We ran PBEsol on monoclinic Al1 Cu1 S1 Te1 (space group C2) (remark: doubtful: it relaxed to a cell whose proportions differ from the given one's by over 8%) and found that its volume is 22.2 A^3/atom. We ran r2SCAN on Ta4Ru5Al (space group P4/mmm) and found that its volume is 15.3 A^3/atom. When rhombohedral Ga1 In6 N6 Sb1 (space group R3m) is calculated with PET-OMAD-S (machine-learned potential), the volume is 17.0 A^3/atom. When monoclinic Co3 Ir2 Si5 (space group C2/m) (-1.6% uniaxial strain along [100]) is calculated with PET-MAD-S 1.6 (machine-learned potential), the volume is 11.9 A^3/atom. We ran r2SCAN on monoclinic Al6 As6 Ga1 In3 Sb4 (space group C2) (+1% uniaxial strain along [100]) and found that its volume is 27.2 A^3/atom. We ran HSE06 on triclinic Ga1 In1 Se3 Te1 Zn1 (space group P1) (+1.2% uniaxial strain along [100]) and found that its volume is 28.0 A^3/atom. When trigonal Al4 B1 Ga3 N8 (space group P3m1) is calculated with PET-OMat-S (machine-learned potential), the volume is 10.5 A^3/atom. We ran r²SCAN-L on tetragonal Ni1 Ta5 (space group P4/mmm) and found that its volume is 17.0 A^3/atom. When orthorhombic Cu3 O5 Sr2 (space group Immm) is calculated with r2SCAN, the volume is 12.4 A^3/atom. When rhombohedral Ga1 In3 Sb4 (space group R-3m) is calculated with MACE-MPA-0 (machine-learned potential), the volume is 27.4 A^3/atom. We ran r2SCAN on BaSn (space group P63/mmc) and found that its volume is 43.5 A^3/atom. When BaSn (Cmcm) is measured, the volume is 38.53 Å³/atom (diffraction). When tetragonal Au1 Mo2 (space group I4/mmm) (at 15 GPa) is calculated with PET-OMAD-S (machine-learned potential), the volume is 14.9 A^3/atom.